Simulation summary

Y3Ag3TiS8 (R-3m); r²SCAN (remark: has imaginary modes); electronic permittivity 7.53; ionic permittivity 26.7; refractive index 2.74; birefringence 0.164; reflectance below the gap 0.217; electronic polarisability 54.4 Å³ per formula unit
Ti3SeCl7 (P3), at 600 K; r²SCAN+U+rVV10; median speed (heat carriers along the best direction) 1.9 km/s; median lifetime (heat carriers along the best direction) 4.9 ps
Ba2CaCuFe2F14 (C2/c); r²SCAN+U; volume 13.7 Å³/atom; vs observed: volume = 13.65 Å³/atom (diffraction)
Ba6P3O (Cmc21); r²SCAN+rVV10; net magnetic moment 0.09 μB/atom
Al6AuSr (P4/mmm); PBEsol + SOC; highest phonon energy 48 meV
MoWTe2Se2 (P-6m2); r²SCAN and r²SCAN+rVV10; electronic permittivity 14.0; ionic permittivity 0.68; refractive index 3.74; birefringence 1.434; reflectance below the gap 0.334; electronic polarisability 26.8 Å³ per formula unit
ilmenite-type ZnSiO3, at 600 K; r²SCAN; frequency below which heat is carried (50%) 94 cm-1; frequency below which heat is carried (90%) 476 cm-1
MgGa2Te2Se2 (P1); r²SCAN+rVV10 and r²SCAN; largest longitudinal e 0.18 C/m²; largest longitudinal d 3.3 pC/N; largest shear d 6.5 pC/N; size of hydrostatic d 0.6 pC/N; largest longitudinal g 38.1 mV m/N; largest thickness coupling k2 0.5 %
Th2FeS5 (C2/c); HSE; electronic permittivity 7.70; refractive index 2.77; birefringence 0.083; reflectance below the gap 0.221; electronic polarisability 28.5 Å³ per formula unit
RuPSe (P2_1/c), at 300 K; r²SCAN; lattice thermal conductivity 28 W/(m K); isotopically pure lattice thermal conductivity 30 W/(m K); lattice thermal conductivity in 100 nm grains 13 W/(m K); lattice thermal diffusivity 12 mm²/s; isochoric heat capacity 2.22 MJ/(m³ K); heat capacity weighted anharmonic linewidth percent of frequency 0.23
L12 Ni3Ge (Pm-3m); r²SCAN; mean on site force constant (Ni) 153 N/m; mean on site force constant (Ge) 138 N/m
Pd3S (Cmcm), at 300 K; r²SCAN (remark: metallic, and in good metals electrons carry most of the heat; the lattice part leaves out scattering by electrons, so may be too high); electronic thermal conductivity by Wiedemann Franz at 300 K 24 W/(m K); lattice thermal conductivity (a) 2.6 W/(m K); lattice thermal conductivity (b) 2.9 W/(m K); lattice thermal conductivity (c) 1.9 W/(m K)
GaPO4 (C222_1); r²SCAN; mean on site force constant (Ga) 400 N/m; mean on site force constant (P) 1044 N/m; mean on site force constant (O) 386 N/m
MoF3 (R-3c); r²SCAN+U and HSE06; electronic permittivity 2.66; ionic permittivity 2.19; refractive index 1.63; birefringence 0.044; reflectance below the gap 0.058; electronic polarisability 4.83 Å³ per formula unit
TiS2 (P6_3mc); r²SCAN + SOC (remark: The undoped crystal's own electrons and holes change the coefficient by 10 μV/K or more up to 10¹⁸ per cm³ at 300 K, up to 10²⁰ at 600 K and up to 10²⁰ at 900 K, and the second set's often at heavier doping and lower temperature too. Those values hang on the gap, and on giving electrons and holes the same relaxation time. r2SCAN usually makes a gap too narrow. HSE06 gives these bands a gap of 0.68 eV); undoped Seebeck coefficient with scattering by density of states (300 K) 324 μV/K; undoped Seebeck coefficient with scattering by density of states (600 K) 179 μV/K; undoped Seebeck coefficient with scattering by density of states (900 K) 134 μV/K
ZrSiSe (P4/nmm); r²SCAN; resistivity rise at 300 K 0.40 % per K; resistivity at 77 K 2.1 μΩ cm; resistivity of 8nm wire along best of three axes at 300 K 96 μΩ cm; current weighted mean free path at 300 K 39 nm; Drude lifetime at 300 K 55 fs; electronic thermal conductivity by Wiedemann Franz at 300 K 34 W/(m K)
InF3 (R-3c), conduction-band electrons; HSE06 + SOC; highest power factor over relaxation time (300 K) 3.0 ×10¹⁰ W/(m K² s); highest power factor over relaxation time (600 K) 8.3 ×10¹⁰ W/(m K² s); highest power factor over relaxation time (900 K) 15 ×10¹⁰ W/(m K² s)
V4SrCs2O12 (P4/mmm), valence-band holes; r²SCAN + SOC; Seebeck coefficient at 300 K (doping 1e+18 per cm³) 655 μV/K; Seebeck coefficient at 300 K (doping 1e+19 per cm³) 457 μV/K; Seebeck coefficient at 300 K (doping 1e+20 per cm³) 263 μV/K; Seebeck coefficient at 300 K (doping 1e+21 per cm³) 88 μV/K
PtMgSr3O6 (R-3c), conduction-band electrons; HSE06 + SOC (remark: The electrons are so heavy that they may hop rather than move in bands, which the calculation assumes); highest power factor over relaxation time (300 K) 14 ×10¹⁰ W/(m K² s); highest power factor over relaxation time (600 K) 20 ×10¹⁰ W/(m K² s); highest power factor over relaxation time (900 K) 21 ×10¹⁰ W/(m K² s)
MnCoGe (P3m1); r²SCAN; percent change of axes for 1 percent of volume (a) 0.21; percent change of axes for 1 percent of volume (c) 0.57
MgKCl3 (P4/mbm), conduction-band electrons; r²SCAN + SOC; Seebeck coefficient at 600 K (doping 1e+18 per cm³) -472 μV/K; Seebeck coefficient at 600 K (doping 1e+19 per cm³) -277 μV/K; Seebeck coefficient at 600 K (doping 1e+20 per cm³) -110 μV/K
CrLaSeO6 (P-31c), at 600 K; r²SCAN+U; frequency below which heat is carried in 100 nm grains (50%) 88 cm-1; frequency below which heat is carried in 100 nm grains (90%) 355 cm-1
MgCl2O8 (P2_1/c); r²SCAN; mean phonon frequency (Mg) 292 cm-1; mean phonon frequency (Cl) 671 cm-1; mean phonon frequency (O) 503 cm-1
Ni3Sn-type Rh3Mo; r²SCAN; highest mode slope 2.1 cm-1/GPa; highest mode Gruneisen parameter 2.61; least Gruneisen parameter of modes from 50 cm-1 1.59; bulk modulus 295 GPa